Simulation summary

crystal, space group, system, method, result, lab value
orthorhombic In4Se3, "Pnnm, #58", -, r²SCAN+rVV10, modulus of rigidity 18 GPa; Young's modulus E 47 GPa, Young's modulus = 47 GPa (ultrasonic pulse-echo)
orthorhombic Gd2Mn2I, "Cmcm, #63", -, r²SCAN+rVV10, ΔHf -0.4 eV atom⁻¹, -
triclinic Cs4CoFe3O8, "P1, #1", -, r²SCAN+U, net spin moment 0.1 μB per atom, -
rhombohedral KFe2AsO5, "R3, #146", -, r2SCAN, volumetric mass density 3.96 g cm⁻³; energy relative to competing phases 82 meV per atom; atomization energy per atom 4.63 eV atom⁻¹, -
orthorhombic CeRuOs, "Imma, #74", -, r2SCAN, ΔHf -0.3 eV atom⁻¹, -
monoclinic LiScCl3, "C2/c, #15", -, r2SCAN, ΔHf -2.1 eV atom⁻¹, -
BaMnGa, P4/nmm, -, r2SCAN, volume per atom 28 Å³/atom, -
cubic Rb3PSe4, "I-43m, #217", -, r²SCAN+rVV10, volumetric mass density 3.73 g cm⁻³; energy relative to competing phases 54 meV per atom; atomization energy per atom 3.11 eV atom⁻¹, -
Y2Cr3O12, P-4, no spin, r²SCAN+U, volumetric mass density 2.59 g cm⁻³, -
monoclinic Si3O4BrCl3, "C2, #5", -, r2SCAN, electronic contribution to the dielectric constant from r2SCAN 2.05, -
Rb2TeSe2, Cmc21, -, r²SCAN+rVV10, net spin moment 0.0 μB per atom, -
rhombohedral Zn2Mo3O8, "R3m, #160", -, r²SCAN+D4, volumetric mass density 6.09 g cm⁻³; energy relative to competing phases 50 meV per atom, -
orthorhombic AcSn2Br7, "Cmc21, #36", -, r²SCAN+rVV10, volume per atom 32 Å³/atom, -
orthorhombic VCrAs2, "Pnnm, #58", -, r2SCAN, volumetric mass density 6.36 g cm⁻³; energy relative to competing phases 14 meV per atom; atomization energy per atom 3.99 eV atom⁻¹; DOS(EF) 0.11 per eV per atom, -
CaTa2C3, P-3m1, -, r2SCAN, net spin moment 0.0 μB per atom, -
orthorhombic K2CuO2, "Immm, #71", -, r2SCAN, largest atom-resolved magnetic moment 0.59 Bohr magnetons; μ_0M_s 0.00 T; ferromagnetic stabilization energy relative to the lowest competing magnetic order -9 meV per magnetic atom, -